Simulation summary

| compound | symmetry | functional | volume [Å³ per atom] | experimental value |
|---|---|---|---|---|
| SnCuYSe$_{3}$ | R3m | r²SCAN | 25.0 | - |
| SnAl$_{6}$Ba$_{2}$Te$_{12}$ | C2 | r²SCAN | 35.2 | - |
| Ac4Si3 | I-43d | HSE | 32.8 | - |
| barium orthotellurate | I4/m | r²SCAN | 16.8 | - |
| KCsI$_{2}$ | P4/nmm | r2SCAN+rVV10 | 50.3 | - |
| TlAu$_{2}$Na | P6$_{3}$/mmc | r²SCAN | 22.4 | - |
| Ta$_{2}$Sn$_{2}$O$_{9}$ | C2/c | r²SCAN | 12.0 | - |
| W$_{3}$O$_{13}$P$_{2}$ | P-62m | r2SCAN+rVV10 | 14.0 | W3O13P2 (Pnma): volume = 13.77 Å³/atom (diffraction) |
| K$_{2}$Ge$_{2}$TaNbO$_{10}$ | Pna2$_{1}$ | r²SCAN | 15.5 | - |
| YCaSe$_{2}$ | P4/mmm | r²SCAN | 24.7 | - |
| CaSnN2 | Fd-3m | r²SCAN | 13.0 | - |
| Hg$_{3}$S$_{2}$O$_{7}$ | P1 | rev-vdW-DF2 | 18.2 | - |
| α-PbO2-type germanium dioxide | - | HSE | 9.1 | GeO2 (P42/mnm): volume = 9.26 Å³/atom (diffraction) |
| Ir$_{8}$V$_{3}$NbSc$_{4}$Sb$_{8}$ | P-4 | r²SCAN | 19.7 | - |
| Nb$_{6}$MgO$_{16}$ | P1 | GGA-PBEsol | 11.8 | - |
| GaInZnAs$_{2}$S | Cm | r²SCAN | 23.6 | - |
| Sc2ZrTiN4 | R-3m | r²SCAN | 11.0 | - |
| TlSbS2 | P21/c | r2SCAN+rVV10 | 27.8 | TlSbS2 (P-1): volume = 26.66 Å³/atom (diffraction) |
| BeLi$_{2}$BCN | P-6m2 | r²SCAN | 7.7 | - |
| Bi2Ti2O7 | P212121 | r2SCAN+rVV10 | 12.8 | - |
| Cd$_{2}$MgTe$_{3}$ | Cc | r2SCAN+rVV10 | 34.2 | - |
| InTbF$_{4}$ | P3m1 | r²SCAN | 16.9 | - |
| PbMg$_{4}$GeV$_{2}$O$_{12}$ | I-42d | r²SCAN | 11.8 | - |
| NbTiO$_{4}$ | Pc | r2SCAN+U | 11.4 | - |